{"compound": "HfThCl8", "space_group": "I-4m2", "system": "+0.5% isotropic strain within the (110) plane", "method": "DFT (PBEsol)", "wavenumber of the lowest-lying optical phonon at the Brillouin zone centre (negative if imaginary) [cm-1]": 32.25, "average ε∞": 4.217, "n∞ (orientational average)": 2.054}
{"compound": "NiAlP", "space_group": "F-43m", "method": "r2SCAN meta-GGA", "E_form [eV per atom]": -0.6}
{"compound": "ordered PbSe0.8Te0.2", "space_group": "R-3m", "system": "(0001) biaxial strain, ε∥ = +2%, ε⊥ = 0", "method": "GFN1-xTB (tight binding)", "wavenumber of the lowest-lying optical phonon at the Brillouin zone centre (negative if imaginary) [cm-1]": -82.83}
{"compound": "Li2GeSSe2", "space_group": "Cmc21", "method": "GW (G₀W₀@r²SCAN)", "theoretical band gap [eV]": 3.5}
{"compound": "ordered Sr0.5Ca0.5I2", "space_group": "P2/m", "method": "HSE06+D3", "theoretical band gap [eV]": 4.7}
{"compound": "HgCP2", "space_group": "P21/c", "method": "HSE06 hybrid DFT", "theoretical band gap [eV]": 1.1}
{"compound": "TaNbAs2P2", "space_group": "P1", "method": "r2SCAN meta-GGA", "lattice parameter a [Å]": 3.356, "length of lattice vector b [Å]": 4.864, "c-axis length [Å]": 6.935, "theoretical density [g cm⁻³]": 7.875, "average distance from each atom to its closest neighbor [Å]": 2.521, "As–neighbour distance averaged over the 6 closest atoms [Å]": 2.688}
{"compound": "Ba2CoAgC", "space_group": "P4/mmm", "method": "MACE-MPA-0 (machine-learned potential)", "elastic modulus C44 [GPa]": 6.38, "VRH Poisson's ratio": 0.325, "polycrystalline P-wave velocity [km s⁻¹]": 3.374, "transverse elastic wave velocity in the polycrystal [km s⁻¹]": 1.718, "θD from the mean sound velocity [K]": 194.4}
{"compound": "Cs2NaAlF6", "space_group": "Fm-3m", "method": "GW (G₀W₀@PBE)", "theoretical lowest direct bandgap [eV]": 10.47}
{"compound": "W3V2C5", "space_group": "P-6m2", "method": "DFT (PBEsol)", "remark": "without LO-TO splitting", "ω_max(Γ) [cm-1]": 746}
{"compound": "MoFe5", "space_group": "C2/m", "method": "r2SCAN meta-GGA", "remark": "doubtful", "wavenumber of the lowest-lying optical phonon at the Brillouin zone centre (negative if imaginary) [cm-1]": 166.1}
{"compound": "W2TiMoSi4", "space_group": "Pm", "method": "r2SCAN meta-GGA", "λe-ph": 0.568, "electronic MFP λe (T = 300 K) [nm]": 3.581}
{"compound": "Hf3Rh", "space_group": "Fm-3m", "system": "on the lattice of Nb3Rh", "method": "HISS", "wavenumber of the lowest-lying optical phonon at the Brillouin zone centre (negative if imaginary) [cm-1]": 131.2}
{"compound": "ordered AgHgPSe3.5S0.5", "space_group": "P1", "method": "DFT (PBEsol)", "V/N [Å^3/atom]": 24}
{"compound": "Ir2InAl", "space_group": "P4/mmm", "method": "AM05", "near-Fermi-level density of states (DOS, window half-width ≈ 0.2 eV) [states/eV per atom]": 0.324, "average band velocity magnitude at EF [10⁵ m/s]": 7.297}
{"compound": "VWNbRu", "space_group": "F-43m", "system": "constrained to the VWMoRu lattice", "method": "r2SCAN meta-GGA", "near-Fermi-level density of states (DOS, window half-width ≈ 0.2 eV) [states/eV per atom]": 0.572}
{"compound": "Ba2Tl2O5", "space_group": "Ima2", "system": "+1.2% isotropic strain within the (001) plane", "method": "DFT (PBEsol)", "V/N [Å^3/atom]": 18, "measured": "unstrained Ba2Tl2O5 (Pnma): volume = 18.17 Å³/atom (diffraction)"}
{"compound": "Cu2HgTiTe4", "space_group": "I-42m", "method": "DFT (PBEsol)", "V/N [Å^3/atom]": 28}
{"compound": "BePbZn2S4", "space_group": "I-42m", "system": "constrained to the BeHgZn2S4 lattice", "method": "B3LYP+SOC", "wavenumber of the lowest-lying optical phonon at the Brillouin zone centre (negative if imaginary) [cm-1]": 47.01}
{"compound": "HfGe2", "space_group": "Cmcm", "system": "+1.5% biaxial strain in the (001) plane", "method": "PET-MAD-S 1.6 (machine-learned potential)", "remark": "without LO-TO splitting", "ω_max(Γ) [cm-1]": 238}
{"compound": "In2H2O2SeS", "space_group": "Pm", "method": "r2SCAN meta-GGA", "V/N [Å^3/atom]": 17}
{"compound": "ZrGeO4", "space_group": "I41md", "method": "DFT (PBEsol)", "E_form [eV per atom]": -2.5}
{"compound": "ordered Cd0.5Mg0.5Se0.5Te0.5", "space_group": "I212121", "method": "TASK", "direction-averaged hole mass mh (harmonic mean) [m_0]": 0.483}
{"compound": "Zr3Cu4Si2", "space_group": "P-62m", "method": "DFT (PBEsol)", "V/N [Å^3/atom]": 15, "measured": "volume = 15.55 Å³/atom (diffraction)"}